{"formula": "Hf3S5Se", "sg": "R3", "case": "two-dimensional structure, 1L nanosheet", "xc": "HSE06@PBE", "theoretical min. direct gap [eV]": 2.727, "experimental value": "bulk Hf3S5Se (alloy, P-3m1): band gap = 1.73 eV (300 K, optical absorption edge)"}
{"formula": "BiSbI6", "sg": "P312", "case": "sheet, 3 layers", "xc": "r2SCAN+D3(BJ)", "mean nearest-neighbor separation [Å]": 3.041, "separation of the outermost nuclei along the surface normal [Å]": 17.54, "mean interlayer distance [Å]": 6.980}
{"formula": "ZrMoSeTe3", "sg": "Pm", "xc": "rev-vdW-DF2", "calculated density [g/cm³]": 6.777, "mean nearest-neighbor separation [Å]": 2.716, "cell parameter a [Å]": 6.318, "cell parameter along the b axis [Å]": 3.619, "unit cell dimension c [Å]": 13.91, "lattice angle β of the conventional cell [°]": 90.11}
{"formula": "HgSO4", "case": "two-dimensional structure", "xc": "DFT-PBE", "cell parameter a [Å]": 5.263, "cell parameter along the b axis [Å]": 6.403, "separation of the outermost nuclei along the surface normal [Å]": 3.752}
{"formula": "HfTiSi4", "sg": "Amm2", "case": "Ga_Si defect (site 3 of 4), doped with 5% gallium", "xc": "DFT-PBEsol", "cell parameter a [Å]": 3.599, "cell parameter along the b axis [Å]": 3.594, "unit cell dimension c [Å]": 13.90, "mean dopant-site bond length (CN = 8) [Å]": 2.657, "ΔV_atom/V_atom [%]": 0.420}
{"formula": "Bi4Sb3AsSe6Te6", "sg": "Pm", "xc": "HSE06+D3(BJ)", "remark": "doubtful: it includes the strain energy of another functional's geometry", "mixing energy relative to Bi2Sb2Se3Te3 and Bi2As2Se3Te3 in the Cm structure [meV atom⁻¹]": 1.861}
{"formula": "In3GaAs4", "sg": "P-43m", "case": "As_In× defect, 32-atom simulation cell, with respect to the elemental phases", "xc": "DFT-PBE", "formation energy [eV]": 1.5}
{"formula": "rutile SnO2(001) slab", "sg": "P4_2/mnm", "case": "t_film = 4.8 Å", "xc": "DFT (LDA)", "theoretical min. direct gap [eV]": 0.508, "experimental value": "bulk SnO2 (tetragonal, P42/mnm): band gap = 3.6 eV"}
{"formula": "InGa7Se8", "sg": "P3m1", "case": "neutral H interstitial, 48-atom cell", "xc": "PBE+D3(BJ)", "max. displacement of host atoms [Å]": 0.397}
{"formula": "ThPt2Si2(100) slab", "sg": "P4/nmm", "case": "t_film = 8.5 Å", "xc": "DFT-PBEsol", "specific surface energy [J m-2]": 1.7}
{"formula": "cubic K2SiF6(110) slab", "case": "t_film = 11.4 Å", "xc": "r2SCAN+D4", "remark": "doubtful: it includes the strain energy of another functional's geometry", "specific surface energy [J m-2]": 0.3}
{"formula": "NaLiNb2O6", "sg": "R3", "xc": "DFT-PBEsol", "ε(0)": 40}
{"formula": "zinc-blende AlSb(110) slab", "case": "t_film = 8.8 Å", "xc": "DFT-PBEsol", "remark": "doubtful: it includes the strain energy of another functional's geometry", "specific surface energy [J m-2]": 0.6}
{"formula": "VN", "sg": "F-43m", "xc": "DFT-PBE", "mean atomic volume [Å3/atom]": 11, "experimental value": "VN (Fm-3m): volume = 8.79 Å³/atom (diffraction)"}
{"formula": "MoSSe", "sg": "Cm", "case": "neutral S vacancy (site 1 of 3), 27-atom cell", "xc": "DFT (LDA)", "theoretical energy of the lowest unoccupied state relative to the highest occupied state [eV]": 0.383}
{"formula": "Ni6GaSi", "sg": "P4/mmm", "xc": "revTPSS", "remark": "doubtful", "near-Fermi-level density of states (DOS, window half-width ≈ 0.4 eV) [states/eV per atom]": 0.725}